Simulation summary

Compound & Space group & System & Method & Remark & Electron affinity χ [eV] & lab value \\
\hline
strontium sulfide (SrS) & - & thin film exposing the (001) face, about 9 Å thick & PBE+D3(BJ) & - & 1.99 & - \\
alpha-molybdenum trioxide & #62 & 2D sheet, 1 layer & rev-vdW-DF2 & - & 7.02 & MoO3 (Pnma): electron affinity 6.4 eV \\
α-lithium gallate & #166 & (112̄0) slab, 5.8 Å film & HSE06@PBE & - & 3.13 & - \\
Hg₃S₂Te & #156 & (112̄0) slab, 8.5 Å film & LDA & - & 4.80 & - \\
InGa₂As₃ & #44 & (100) slab, 6.1 Å film & PBE+D3(BJ) & - & 4.61 & - \\
Sb3GaS4Te2 & - & sheet & PBEsol & doubtful & 4.48 & - \\
zinc-blende silicon carbide & - & (110) slab, 6.2 Å film, hydrogen-capped & rSCAN & - & 2.56 & - \\
zinc-blende cadmium oxide & - & (110) slab, 9.0 Å film & PBE & - & 5.08 & - \\
GaBNSb & R3m & (11-20) surface, 3.5 Å film & PBEsol & - & 3.52 & - \\
aluminum antimonide (AlSb) & #216 & (110) slab, 15.2 Å film & WC & - & 4.39 & electron affinity 3.65 eV (single crystal, (110) face, photoelectric threshold minus gap) \\
stannous fluoride (SnF₂) & #92 & (001) slab, 10.6 Å film & LDA & - & 2.99 & - \\
MoSe2 & - & sheet, under -1% of biaxial strain in its plane & HSE06@PBE & - & 3.35 & - \\
cubic indium nitride & - & (110) slab, 3.5 Å film & PBEsol & - & 4.34 & InN (P63mc): electron affinity 5.8 eV (approximate) \\
Sn₂CdSeTe₂ & #11 & (010) slab, 4.4 Å film & LDA & - & 4.40 & - \\
BiSbTe₃ & #10 & 2D sheet, 1 layer & PBEsol+D3 & - & 4.27 & - \\
zinc-blende gallium phosphide & - & (110) slab, 5.8 Å film & RPBE & - & 4.72 & electron affinity 3.74 eV ((110) face, photoemission ionisation energy less the band gap) \\
bridgmanite (magnesium metasilicate) & #62 & (001) slab, 9.5 Å film & PBE+D3(BJ) & - & 3.04 & - \\
Sb₂STe₂ & #160 & 2D sheet, 3 layers & r²SCAN+D3(BJ) & doubtful & 3.85 & - \\
Sn₄SO₃ & - & 2D sheet & PBEsol & doubtful & 3.48 & - \\
wurtzite boron phosphide & - & (101̄0) slab, 13.8 Å film & HSE06@PBE & - & 4.10 & - \\
HfSeS & - & 2D sheet & HSE03 & - & 5.02 & - \\
PtSeTe & #156 & (112̄0) slab, 3.9 Å film & PBE & - & 4.24 & - \\
Pb₂SnS₃ & #11 & (010) slab, 6.3 Å film & TPSS & - & 3.71 & - \\
ordered TaAs₀.₅P₀.₅ & #44 & (010) slab, 3.4 Å film & PBEsol & - & 4.82 & - \\
3R-MoSSe & #160 & 2D sheet, 1 layer & r²SCAN+D3(BJ) & doubtful & 3.81 & - \\
Sb₂SSeTe & #6 & 2D sheet, 2 layers & PBEsol+D3(BJ) & doubtful & 4.43 & - \\
tin monoxide (SnO) & - & 2D sheet & PBE & - & 2.35 & - \\
ScYAlN₃ & #156 & (112̄0) slab, 4.7 Å film & PBE & - & 2.74 & - \\
Mg₃SSeTe & #44 & (100) slab, 6.4 Å film & HSE06 & - & 3.01 & - \\
Mg2AsI & R3m & (11-20) surface, 8.9 Å film & PW91 & - & 3.79 & - \\
CsNC & Amm2 & (010) surface, 11.5 Å film & r²SCAN+D4 & - & 1.10 & - \\
PbCdTe2 & R3m & sheet, 3 layers & HSE06@PBE & doubtful: the k-mesh, or the interpolation on it, may be too coarse & 4.43 & - \\